Simulation summary

| formula | symmetry | system | functional | remark | result | measured |
|---|---|---|---|---|---|---|
| NbCo2Pt | P4/mmm | -1% uniaxial strain along [110] | DFT-PBEsol | - | volume per atom 12.8 Å³/atom | - |
| In2GaAlSb4 | Cm, monoclinic | - | PET-MAD-S 1.6 (machine-learned potential) | - | lowest optical phonon frequency at Γ (imaginary shown as negative) 31.65 cm-1 | - |
| In4ScAlN6 | P3m1, trigonal | at 10 GPa | DFT (LDA) | - | computed smallest valence-to-conduction band gap at the same k-point 0.851 eV | - |
| Ba3LaMn2O8 | Amm2, orthorhombic | - | PBE+U | - | formation energy per atom -2.83 eV/atom | - |
| tetragonal Ru2Si3 | - | +1.5% biaxial strain in the (001) plane, other dimensions held | HSE06@PBE | - | computed smallest valence-to-conduction band gap at the same k-point 0.731 eV | unstrained Ru2Si3 (tetragonal (high-temperature), P-4c2): band gap = 0.44 eV (high-temperature phase, from resistivity, resistivity vs temperature) |
| K2AgBi | Cmcm, orthorhombic | -0.75% uniaxial strain along [100] | DFT-PBE | - | unit-cell parameter a 10.71 Å; lattice parameter b 8.489 Å; lattice constant c 6.478 Å; theoretical density 4.457 g/cm³; average nearest-neighbor distance 3.227 Å; minimum first-shell coordination distance d_min of Bi 2.821 Å | - |
| ZrAlC2 | P4/mmm | - | DFT-r2SCAN | - | Debye temperature from elastic wave velocities 675.3 K | - |
| wurtzite GaN | - | on the lattice of AlN | DFT-PBEsol | - | lowest optical phonon frequency at Γ (imaginary shown as negative) 130.6 cm-1; orientationally averaged electronic relative permittivity ε_r,∞ 5.503; isotropically averaged refractive index n(λ → ∞) 2.346; n_e − n_o 0.021 | unstrained GaN (hexagonal, P63mc): refractive index = 2.4; unstrained GaN (wurtzite, P63mc): electronic permittivity = 5.35 (high-frequency) |
| CrI2 | P2_1, monoclinic | +1.5% biaxial strain in the (010) plane | r2SCAN+D3(BJ) | doubtful | harmonic mean of the directional hole effective masses 2.109 m_0 | - |
| TaSi | Cmmm, orthorhombic | - | DFT (LDA) | - | DOS near E_F (about ±0.2 eV) 0.408 states/eV per atom; ⟨v_F⟩ 8.366 10⁵ m/s; polycrystalline shear modulus in the Voigt-Reuss-Hill approximation 92.68 GPa; Young's modulus (Voigt–Reuss–Hill average) 240.6 GPa; Voigt-Reuss-Hill Poisson ratio ν_VRH 0.298; polycrystalline longitudinal sound velocity 5.310 km s⁻¹ | - |
| Sn2PbSi | Pmm2, orthorhombic | - | optB88-vdW | - | formation energy per atom 0.22 eV/atom | - |
| ZrSe2 | P-3m1 | +2% uniaxial strain along [1-100] | DFT-HSE06 | doubtful: the step to a band edge, which was taken from another method's bands, may not hold here | computed smallest valence-to-conduction band gap at the same k-point 1.508 eV | unstrained ZrSe2 (P-3m1): smallest direct gap = 1.61 eV |
| HfCoIrSi2 | Cmme, orthorhombic | - | PET-OMat-S (machine-learned potential) | - | incompressibility 195 GPa | - |
| VMoO5 | Amm2, orthorhombic | on the lattice of NbMoO5 | DFT-PBEsol | - | computed band gap 0.00 eV | unstrained VMoO5 (P4/n): optical gap = 0.9 eV (direct allowed extrapolation, lower of two edges, photoacoustic spectroscopy) |
| MoNbN2 | P4/mmm | - | DFT-PBEsol | without LO-TO splitting | highest optical phonon frequency at Γ 449 cm-1 | - |
| Ge3Si3N8 | Cc | +2% biaxial strain in the (100) plane, other dimensions held | HSE06@PBE | - | computed band gap 4.20 eV | - |